Computed values

rhombohedral LaAlO3 in R-3c, No. 167
functional: GW (G0W0 from PBEsol)
calculated Eg (direct): 5.770 eV
experiment: band gap 5.6 eV (single crystal, optical measurement)

ZrCl4 in P2/c, No. 13, (001) plane strained biaxially by -1.2%
functional: DFT-LDA
calculated Eg (direct): 3.366 eV

CaSO4 in F-43m, No. 216, uniaxial [001] strain of +1%, laterally clamped
functional: DFT (PBEsol)
calculated Eg (direct): 5.151 eV

Li4SrSe2Br2 in P4/mmm, No. 123, +1.5% [110] uniaxial strain
functional: DFT (PBE)
calculated Eg (direct): 2.714 eV

wurtzite InAs, (0001) plane strained biaxially by -2%
functional: HSE06 hybrid DFT
calculated Eg (direct): 0.538 eV
experiment: InAs (wurtzite, P63mc): band gap 0.44 eV (nanostructure, 300 K, polarized photocurrent spectroscopy)

rutile TiO2 in P42/mnm, +0.75% biaxial strain in the (001) plane
functional: HSEsol
calculated Eg (direct): 3.355 eV
experiment: unstrained TiO2 (rutile, P42/mnm): smallest direct gap 3.2 eV

BaPbLaPO6 in F-43m, No. 216, +3% (001) biaxial strain, out-of-plane dimension fixed
functional: HSE06@PBE
calculated Eg (direct): 4.239 eV

ZnSiO3 in C2/m, No. 12, +3% [010] uniaxial strain
functional: PBE0@PBE
calculated Eg (direct): 5.330 eV

ordered Sn0.5Ge0.5Se0.5Te0.5, ultrathin sheet
functional: DFT-LDA
calculated Eg (direct): 0.730 eV

CaTe in P63/mmc
functional: TPSS
calculated Eg (direct): 2.678 eV

ordered In0.4Ga0.4Al0.2As in Cm, No. 8
functional: HSE06@PBE
calculated Eg (direct): 0.892 eV

ordered AlAs0.5Sb0.5 in F-43m, No. 216
functional: HSE06@PBE
calculated Eg (direct): 1.145 eV

O3-NaRhO2, (0001) plane strained biaxially by +1.5%
functional: r2SCAN meta-GGA
calculated Eg (direct): 1.878 eV
experiment: unstrained NaRhO2 (R-3m): band gap 1.8 eV (298 K, UV-vis diffuse reflectance)

Janus SnSSe, at 2 GPa
functional: HSE06 hybrid DFT
calculated Eg (direct): 1.755 eV

Au5HgSbO6 in P-31c, No. 163
functional: r²SCAN0
remark: doubtful: the step to a band edge, which was taken from another method's bands, may not hold here
calculated Eg (direct): 0.650 eV

wurtzite MgTe
functional: r2SCAN meta-GGA
calculated Eg (direct): 3.224 eV
experiment: band gap 3.49 eV (β, wurtzite, direct)

ordered Sc0.75Al0.25N in C2/m, No. 12, (001) plane strained biaxially by -1.6%
functional: vdW-DF-cx
calculated Eg (direct): 1.398 eV

Mo3S5Se, ultrathin sheet
functional: DFT (PBE)
calculated Eg (direct): 1.771 eV

K2PbBr6 in P4/mnc
functional: DFT (PBE)
calculated Eg (direct): 0.668 eV

PbCaSn2O6 in P4/mmm
functional: DFT (PBE)
calculated Eg (direct): 1.668 eV

Cs2LiGaH4F2 in C2/m, +1% uniaxial strain along [001]
functional: PBE+D4
calculated Eg (direct): 2.601 eV

ordered Si0.5Ge0.5 in R-3m, No. 166, (0001) plane strained biaxially by +1%
functional: revPBE
calculated Eg (direct): 0.329 eV

KNbSe2 in P63/mmc, -1% biaxial strain in the (0001) plane
functional: r2SCAN meta-GGA
calculated Eg (direct): 1.269 eV

W2Mo2S3Se5 in P3m1, -3% biaxial strain in the (0001) plane
functional: DFT-LDA
calculated Eg (direct): 1.316 eV

ordered BaAl2As0.5P1.5 in P21, No. 4, uniaxial [100] strain of -1.5%, laterally clamped
functional: HSE06 hybrid DFT
calculated Eg (direct): 1.654 eV

BiSbS3 in Cm, No. 8
functional: PBE+D3(BJ)
calculated Eg (direct): 0.695 eV

SnSi4 in C2, on the lattice of GeSi4
functional: r2SCAN meta-GGA
calculated Eg (direct): 1.238 eV

ordered In0.5Ga0.5N in P-6m2, No. 187
functional: r2SCAN meta-GGA
calculated Eg (direct): 0.579 eV
experiment: In0.5Ga0.5N (alloy, wurtzite, P63mc): band gap 1.75 eV (film, 295 K, optical absorption)

antifluorite K2O in Fm-3m, +0.8% uniaxial strain along [111]
functional: PBE0@PBE
calculated Eg (direct): 4.554 eV

cubic CaZrO3 in Pm-3m, No. 221, at 4.5 GPa
functional: HSE06@PBE
calculated Eg (direct): 5.667 eV

Cd3HgZn2Te6 in P3m1, No. 156, at 6 GPa
functional: HSE06@PBE
calculated Eg (direct): 1.354 eV

YInN2 in P-3m1, No. 164, at 2 GPa
functional: HSE06@PBE
calculated Eg (direct): 2.047 eV